Calculated properties

r2SCAN+rVV10 run on CaCuNiGa2 in No. 119 finished: V/N = 16.9 Å^3/atom
DFT (PBEsol) run on IrGaO4 in No. 65 finished: V/N = 10.4 Å^3/atom
optPBE-vdW run on SiO2 in P21/c finished: V/N = 13.9 Å^3/atom [experiment: SiO2 (P3121): volume = 12.58 Å³/atom (diffraction)]
r2SCAN meta-GGA run on KCuS in Cmcm finished: V/N = 21.5 Å^3/atom
DFT (PBEsol) run on Al3B2P5 in No. 44 finished: V/N = 16.5 Å^3/atom
r2SCAN meta-GGA run on YOsGe3 in I4mm finished: V/N = 19.2 Å^3/atom
DFT (PBEsol) run on Pd2NiGe4 in R-3m finished: V/N = 16.2 Å^3/atom
MACE-MPA-0 (machine-learned potential) run on NiCu6Zn in P4/mmm finished: V/N = 12.0 Å^3/atom
EAM (force field) run on Zr3PdAu5Al3 in No. 44 finished: V/N = 19.1 Å^3/atom
HSE06+D3(BJ) run on MoBr6 in No. 162 finished: V/N = 27.6 Å^3/atom
PET-MAD-S 1.6 (machine-learned potential) run on In4Al3Sb7 in No. 160 finished: V/N = 32.5 Å^3/atom
r2SCAN+rVV10 run on MoRh2 in No. 194 finished: V/N = 14.5 Å^3/atom
SCAN run on fluorite-type FeSi2 finished: V/N = 12.7 Å^3/atom [experiment: FeSi2 (P4/mmm): volume = 12.88 Å³/atom (diffraction)]
HSE06 hybrid DFT run on Sn5GeSi3C in No. 8, P = 0.5 GPa finished: V/N = 24.6 Å^3/atom
r2SCAN+SOC run on Zn2HgAsI3 in No. 6 finished: V/N = 34.7 Å^3/atom
r2SCAN meta-GGA run on Na3In3SeS5 in No. 157 finished: V/N = 21.7 Å^3/atom